{"formula": "NiCo₂Ge", "sg": "Fm3̄m", "xc": "MACE-MPA-0 (machine-learned potential)", "mean atomic volume [Å³ per atom]": 11.3}
{"formula": "V₂Al₅Ge₅", "sg": "Cmcm", "xc": "DFT (PBE)", "mean atomic volume [Å³ per atom]": 16.7, "observed": "volume = 16.61 Å³/atom (293 K, diffraction)"}
{"formula": "tetragonal Ba-122", "xc": "MS2", "mean atomic volume [Å³ per atom]": 19.0, "observed": "volume = 20.43 Å³/atom (293 K, diffraction)"}
{"formula": "Ge5C", "sg": "P3m1", "xc": "GFN1-xTB (tight binding)", "mean atomic volume [Å³ per atom]": 20.6}
{"formula": "Mn₂PAs", "sg": "Pmc2₁", "case": "under biaxial strain of +0.75% in the (001) plane", "xc": "SevenNet-0 (machine-learned potential)", "mean atomic volume [Å³ per atom]": 13.1}
{"formula": "Sn₂Ge₅Si", "sg": "C2", "xc": "DFT (PBEsol)", "mean atomic volume [Å³ per atom]": 25.1}
{"formula": "MnFePt₂", "sg": "I4̄m2", "case": "uniaxial strain ∥ [001]: -1.5%", "xc": "DFT (PBE)", "mean atomic volume [Å³ per atom]": 14.2}
{"formula": "GaAl₃O₆", "sg": "R3̄", "case": "under biaxial strain of +2% in the (0001) plane", "xc": "DFT (PBE)", "mean atomic volume [Å³ per atom]": 9.9}
{"formula": "Pb₃CGe₂", "sg": "Cm", "xc": "DFT (PBEsol)", "mean atomic volume [Å³ per atom]": 26.9}
{"formula": "Au₄PbBi", "sg": "F4̄3m", "case": "under biaxial strain of +0.8% in the (001) plane", "xc": "DFT (PBE)", "mean atomic volume [Å³ per atom]": 22.4}
{"formula": "HgSe₂", "sg": "Pa3̄", "xc": "DFT (PBEsol)", "mean atomic volume [Å³ per atom]": 25.2}
{"formula": "Ta₂NbC₃", "sg": "P6̄m2", "xc": "DFT (PBE)", "mean atomic volume [Å³ per atom]": 11.6}
{"formula": "In₂Pb", "sg": "Fd3̄m", "xc": "DFT (PBE)", "mean atomic volume [Å³ per atom]": 29.3}
{"formula": "InAl₂", "sg": "P3̄m1", "xc": "SCAN", "mean atomic volume [Å³ per atom]": 19.4}
{"formula": "AuAg₉InGe", "sg": "Pm", "xc": "vdW-DF-cx", "mean atomic volume [Å³ per atom]": 17.5}
{"formula": "hexagonal GST-225", "sg": "P3̄m1", "xc": "DFT-LDA", "mean atomic volume [Å³ per atom]": 28.8}
{"formula": "Co₄Ni₃Cu", "sg": "Pmmm", "case": "uniaxial strain ∥ [010]: -1.5%", "xc": "DFT-LDA", "mean atomic volume [Å³ per atom]": 10.1}
{"formula": "BaAl₂HfO₆", "sg": "R32", "case": "at 12 gigapascals", "xc": "MACE-MPA-0 (machine-learned potential)", "mean atomic volume [Å³ per atom]": 10.5}
{"formula": "cesium strontium chloride", "sg": "Cm", "xc": "DFT (PBEsol)", "mean atomic volume [Å³ per atom]": 35.6}
{"formula": "WTiS₂Se₂", "sg": "Cm", "xc": "GFN1-xTB (tight binding)", "mean atomic volume [Å³ per atom]": 17.6}
{"formula": "Si₂GeO₆", "sg": "C2", "xc": "PET-OMAD-S (machine-learned potential)", "mean atomic volume [Å³ per atom]": 13.1}
{"formula": "W2MoReS8", "sg": "P3m1", "case": "-1.6% biaxial strain in the (0001) plane", "xc": "GFN1-xTB (tight binding)", "remark": "doubtful: it relaxed to a cell whose proportions differ from the given one's by over 8%", "mean atomic volume [Å³ per atom]": 16.8}
{"formula": "SnSi₅", "sg": "P31m", "xc": "r2SCAN meta-GGA", "mean atomic volume [Å³ per atom]": 22.2}
{"formula": "MgTeO", "sg": "R3", "xc": "DFT (PBE)", "mean atomic volume [Å³ per atom]": 17.6}
{"formula": "silicon dioxide", "sg": "I4/mmm", "case": "uniaxial strain ∥ [100]: -2%", "xc": "DFT (PBEsol)", "mean atomic volume [Å³ per atom]": 17.5, "observed": "unstrained SiO2 (P3221): volume = 12.58 Å³/atom (298 K, diffraction)"}
{"formula": "Al₃GaAs₄", "sg": "P4̄3m", "xc": "PBE+D3(BJ)", "mean atomic volume [Å³ per atom]": 22.8}
{"formula": "NaAuSe", "sg": "P4/nmm", "xc": "revPBE", "mean atomic volume [Å³ per atom]": 23.2}
{"formula": "LiAuCu", "sg": "Imma", "xc": "LAK", "mean atomic volume [Å³ per atom]": 17.0}
{"formula": "Cd₂ZnBr₆", "sg": "P3̄m1", "xc": "PBE+D3(BJ)", "mean atomic volume [Å³ per atom]": 27.8}
{"formula": "ZrVSiGe", "sg": "Pm", "xc": "DFT (PBEsol)", "mean atomic volume [Å³ per atom]": 15.8}
{"formula": "Na3SbS4", "sg": "I-43m", "case": "at 1 GPa", "xc": "r2SCAN meta-GGA", "mean atomic volume [Å³ per atom]": 22.1, "observed": "Na3SbS4 (P-421c) at ambient pressure: volume = 23.39 Å³/atom (diffraction)"}
{"formula": "Zr2OsCo3", "sg": "R-3m", "xc": "DFT (PBE)", "mean atomic volume [Å³ per atom]": 14.5}